Q: What does r²SCAN give for Ca2Cu2In (C2/c)?
A: The Ca 3d PDOS at E$_F$ (states/eV/Ca atom) is 0.50, the Cu 3d PDOS at E$_F$ (states/eV/Cu atom) is 0.12, the In 5s PDOS at E$_F$ (states/eV/In atom) is 0.026 and the In 5p PDOS at E$_F$ (states/eV/In atom) is 1.14.

Task: estimate the r²SCAN result for monoclinic W$_5$Mo$_7$ (P2/m, No. 10).
Answer: worst-axis ρ$_{0λ}$ 7.77 ×10⁻¹⁶ Ω m²

Task: estimate the r²SCAN result for Fe6Pd12N (R-3m).
Answer: J$_s$ 1.07 T and spin polarization at the Fermi level -52 %

Q: What does r2SCAN+rVV10 give for orthorhombic CsTaS$_3$ (Pnma, No. 62)?
A: The calculated direct gap E$_g$^dir is 1.40 eV and the calculated band gap including spin-orbit coupling is 1.39 eV.

Q: What does r²SCAN give for orthorhombic VPd$_6$Au$_5$ (Cmmm, No. 65)?
A: The Fermi-level density of states is 0.46 per eV per atom.

Q: What does HSE give for orthorhombic Fr$_2$Pd$_3$S$_4$ (Fmmm, No. 69)?
A: The calculated direct gap E$_g$^dir is 2.49 eV, the calculated band gap including spin-orbit coupling is 2.35 eV and the calculated direct gap E$_g$,dir with spin-orbit coupling included is 2.49 eV.

Q: What does r²SCAN give for CaCl2·H2O (Pnma)?
A: The r2SCAN-calculated gap in the absence of spin-orbit effects is 5.81 eV.

Task: estimate the r²SCAN result for tetragonal VIr$_2$Zn (P4/mmm, No. 123).
Answer: width of the hyperbolic region 0.00 eV and avg. Im ε$_{inter}$ for λ from 800 to 2500 nm 30

Q: What does r²SCAN give for SrIr2Ga3 (Cmcm)?
A: The Bader volume averaged over Sr sites is 19.2 Å3, the Bader volume averaged over Ir sites is 23.0 Å3 and the Bader volume averaged over Ga sites is 15.8 Å3.

Q: What does r²SCAN give for tetragonal ordered YIn$_{0.5}$Al$_{0.5}$ (P4/mmm, No. 123)?
A: The Y 4d orbital occupancy per atom is 2.2, the centroid of the occupied Y 4d PDOS (E$_F$ = 0) is -2.11 eV, the In 5s orbital occupancy per atom is 1.1, the centroid of the occupied In 5s PDOS (E$_F$ = 0) is -5.99 eV, the In 5p orbital occupancy per atom is 2.2 and the centroid of the occupied In 5p PDOS (E$_F$ = 0) is -2.33 eV.

Q: What does r²SCAN give for orthorhombic Y$_2$Pd$_2$Cu (Immm, No. 71)?
A: The average QTAIM charge of Y is 1.64 e, the average QTAIM charge of Pd is -1.40 e and the average QTAIM charge of Cu is -0.49 e.

Task: estimate the r²SCAN result for rhombohedral Ni$_2$CoPdTe$_6$ (R3, No. 146).
Answer: average QTAIM charge of Ni 0.13 e, average QTAIM charge of Co 0.18 e, average QTAIM charge of Pd -0.14 e and average QTAIM charge of Te -0.05 e

Q: What does r²SCAN give for trigonal LiTlHfF$_6$ (P-31c, No. 163)?
A: The energy above the ground-state hull is 37 meV per atom, the E$_{coh}$ is 5.11 eV/atom, the density is 5.48 g/cm3 and the DFT+SOC formation energy is -3.382 eV/atom.

Q: What does r2SCAN shifted to the HSE06 gap give for monoclinic Na$_5$SnAs$_3$ (P2$_1$/c, No. 14)?
A: The static index of refraction (electronic only) is 2.93, the electronic dielectric constant is 8.57, the refractive index at 589 nm is 3.59, the long-wavelength Δn is 0.079, the Δn(589 nm) is 0.564 and the lowest photon energy with direct absorption coefficient α$_{dir}$ ≥ 1 μm⁻¹ is 1.27 eV.

Task: estimate the r²SCAN result for monoclinic Sr$_2$Rh$_2$Si (C2/c, No. 15).
Answer: minimum Rh–Si interatomic distance 2.37 Å and minimum Sr–Rh interatomic distance 3.14 Å

Q: What does HSE give for Rb3Pb2PuS6 (C2/m)?
A: The calculated direct gap E$_g$^dir is 0.74 eV.

Q: What does r²SCAN give for monoclinic Sc$_2$PtGe (P2$_1$/m, No. 11)?
A: The avg. Im ε$_{inter}$ for λ from 800 to 2500 nm is 32.

Task: estimate the r²SCAN result for TbOs2Si2 (I4/mmm).
Answer: V/N 16.7 A^3/atom
Measurements on it find a volume of 16.62 Å³/atom (diffraction).

Task: estimate the r²SCAN result for rhombohedral MgAg$_{12}$In$_6$ (R-3, No. 148).
Answer: V/N 20.0 A^3/atom

Q: What does r2SCAN+rVV10 give for Y2ScSb3 (C2/m)?
A: The CIE L* is 70, the a* is 1, the CIELAB b* is 1 and the C* value in CIELAB color space is 1.

Q: What does r2SCAN+rVV10 give for orthorhombic Ba$_2$In$_5$P$_5$ (Pnma, No. 62)?
A: The energy above the ground-state hull is 0.0 meV per atom, the E$_{coh}$ is 3.66 eV/atom and the density is 5.27 g/cm3.

Q: What does r2SCAN+U give for monoclinic YFeCrO$_5$ (P2$_1$/c, No. 14)?
A: The m$_h$* (4° from c*) is 0.64 mₑ, the hole effective mass at 4° from the a axis is 2.5 mₑ and the m*$_h$,b is 4.4 mₑ.

Q: What does r²SCAN give for monoclinic La$_4$Rh$_2$Pd$_5$ (P2/m, No. 10)?
A: The elastic constant C$_{44}$ is 16.3 GPa, the elastic constant C$_{55}$ is 16.4 GPa, the elastic constant C$_{66}$ is 18.1 GPa, the elastic constant C$_{15}$ is 2.4 GPa, the elastic constant C$_{25}$ is -1.9 GPa and the elastic constant C$_{35}$ is 0.1 GPa.

Q: What does r²SCAN give for monoclinic Zr$_3$Zn$_2$Al$_4$ (C2/m, No. 12)?
A: The elastic constant C$_{11}$ is 246 GPa, the elastic constant C$_{12}$ is 63.4 GPa, the elastic constant C$_{13}$ is 36.3 GPa, the elastic constant C$_{22}$ is 235 GPa, the elastic constant C$_{23}$ is 65.8 GPa and the elastic constant C$_{33}$ is 238 GPa.